DFT results

Q: What does PBE+D3(BJ) give for InGa3TeSe3 (space group P3m1)?
A: The cell volume per atom is 27 Å³/atom.

Task: estimate the PET-OMat-S (machine-learned potential) result for HfNbSi₄ (space group Amm2).
Answer: formation energy -0.5 eV per atom

Q: What does DFT (PBE) give for SnGeSi₈ (space group R3m)?
A: The cell volume per atom is 22 Å³/atom.

Q: What does HSE06@PBE give for In₄TeSeS₂ (space group Pm)?
A: The calculated band gap is 1.0 eV.

Task: estimate the PBE+D3(BJ) result for 1T-HfSe2 (space group P-3m1) (+0.8% biaxial strain in the (0001) plane).
Answer: cell volume per atom 25 Å³/atom

Q: What does PBE+D3(BJ) give for BiVC₂ (space group P6₃mc)?
A: The lowest zone-center optical phonon frequency (negative if imaginary) is -26.29 cm-1.

Q: What does DFT (PBE) give for HfZrN₂ (space group C2/m) (+3% uniaxial strain along [001])?
A: The longest N–X distance (X = first-shell neighbor) is 2.363 Å and the average lateral strain is -0.577 %.

Task: estimate the DFT (PBE) result for Ti2NbMoN4 (space group P3m1) (+1% uniaxial strain along [1-100]).
Answer: average lateral strain -0.263 %

Q: What does PW91 give for gamma-TiAl?
A: The lowest zone-center optical phonon frequency (negative if imaginary) is 260.1 cm-1.

Q: What does MACE-MPA-0 (machine-learned potential) give for NaLiTe₂ (space group P6₃/mmc) (+0.75% biaxial strain in the (0001) plane)?
A: The cell volume per atom is 29 Å³/atom.

Q: What does MACE-MPA-0 (machine-learned potential) give for BaCaTi₂O₆ (space group P6̄m2)?
A: The lowest zone-center optical phonon frequency (negative if imaginary) is -197.5 cm-1.

Task: estimate the PW91 result for TaNbRu₆ (space group P4/mmm) (-0.75% uniaxial strain along [100]).
Answer: density of states N(E) averaged over approximately EF ± 0.2 eV 1.163 states/eV per atom

Task: estimate the DFT (PBE) result for Cs2HgO2 (space group I4/mmm) (+1% biaxial strain in the (001) plane).
Answer: cell volume per atom 31 Å³/atom
In the lab, unstrained Cs2HgO2 (I4/mmm) shows a volume of 27.46 Å³/atom (diffraction).

Task: estimate the PBE+U result for Sr₂MnOsO₆ (space group I4/m).
Answer: net magnetic moment μ 0.3 Bohr magnetons per atom

Q: What does SevenNet-l3i5 (machine-learned potential) give for PtAgCuIn (space group Pmmm) (remark: without LO-TO splitting)?
A: The highest phonon wavenumber at q = 0 (without LO–TO splitting) is 174 cm-1.

Q: What does DFT (PBEsol) give for ZrTiSe4 (space group P-4m2) (at 3 GPa)?
A: The cell volume per atom is 21 Å³/atom.
When ZrTiSe4 (P2/m) at ambient pressure is measured, the volume is 23.13 Å³/atom (diffraction).

Task: estimate the DFT (PBE) result for Sc2GaN3 (space group I4/mmm) (-3.6% uniaxial strain along [001]).
Answer: cell volume per atom 11 Å³/atom

Q: What does rVV10 give for SnPBr (space group P3m1) (remark: without LO-TO splitting)?
A: The highest phonon wavenumber at q = 0 (without LO–TO splitting) is 289 cm-1.

Q: What does DFT (PBEsol) give for δ-TiH2 (space group Fm-3m) (+1.2% uniaxial strain along [111])?
A: The cell volume per atom is 7 Å³/atom.
When unstrained TiH2 (Fm-3m) is measured, the volume is 7.42 Å³/atom (diffraction).

Task: estimate the PET-OMat-S+D3(BJ) (machine-learned potential) result for beta-Sn3N4 (space group P63/m) (+2% biaxial strain in the (11-20) plane).
Answer: cell volume per atom 17 Å³/atom

Q: What does HSE03 give for KGe₃P₃ (space group Pmc2₁)?
A: The calculated direct gap Eg,dir is 1.805 eV.

Task: estimate the vdW-DF-C09 result for S (space group Pm3̄m) (+1% uniaxial strain along [111]) (remark: doubtful: the k-mesh, or the interpolation on it, may be too coarse).
Answer: strain energy Es -0.329 meV atom⁻¹ and tension-positive uniaxial stress -0.101 GPa

Q: What does DFT (PBEsol) give for HfCo₆Ge₆ (space group P6/mmm) (+2% uniaxial strain along [11-20])?
A: The average lateral strain is -0.423 %.

Task: estimate the DFT (PBE) result for Zr₃GeO₈ (space group I4̄2m) (+2% uniaxial strain along [110], other dimensions held).
Answer: strain energy Es 4.514 meV atom⁻¹ and tension-positive uniaxial stress 6.675 GPa

Task: estimate the DFT (PBE) result for Ga3AlSb3As (space group Amm2) (-1.2% biaxial strain in the (001) plane).
Answer: strain energy Es 2.287 meV atom⁻¹ and average in-plane normal stress (+ tensile, − compressive) -1.035 GPa

Task: estimate the DFT (PBE) result for Ta₂NbN₃ (space group Cm) (+1% biaxial strain in the (001) plane).
Answer: cell volume per atom 11 Å³/atom

Q: What does DFT (PBE) give for In₄GaAlN₆ (space group P3m1) (+2% uniaxial strain along [11-20])?
A: The calculated direct gap Eg,dir is 0.323 eV.

Q: What does PET-MAD-S 1.6 (machine-learned potential) give for SrHgTe₂ (space group R3̄m)?
A: The lowest zone-center optical phonon frequency (negative if imaginary) is 48.69 cm-1.

Task: estimate the optB88-vdW result for ScB2N3 (space group P63/mmc) (on the lattice of AlB2N3).
Answer: density of states N(E) averaged over approximately EF ± 0.4 eV 0.220 states/eV per atom

Task: estimate the DFT-LDA result for CsPbFBr₂ (space group P4/mmm) (-1.5% uniaxial strain along [110]).
Answer: calculated band gap 1.4 eV

Task: estimate the PET-OMat-S (machine-learned potential) result for Ti₄SiN₃ (space group P6₃/mmc).
Answer: bulk elastic modulus 220 GPa

Q: What does revPBE give for YMn₂Sb₂ (space group P3̄m1)?
A: The density of states N(E) averaged over approximately EF ± 0.2 eV is 0.620 states/eV per atom and the maximum site-projected spin moment is 3.508 Bohr magnetons.